Calculated properties

Compound; Symmetry; System; Theory; Result; measured
galena (PbS); Fm-3m; -; MACE-MPA-0 (machine-learned potential); "longitudinal speed of sound in a polycrystal 3.387 km/s; transverse speed of sound in a polycrystal 1.861 km/s; elastic Debye temperature 205.2 K"; longitudinal speed of sound = 3.75 km/s (298 K), transverse speed of sound = 2.05 km/s (from the shear modulus and density), Debye temperature = 228 K
Heusler LuCu2In; Fm-3m; (110) surface, 4.6 Å film; PBE+D3(BJ); density of states within about 0.2 eV of the Fermi level 0.576 states/eV per atom; -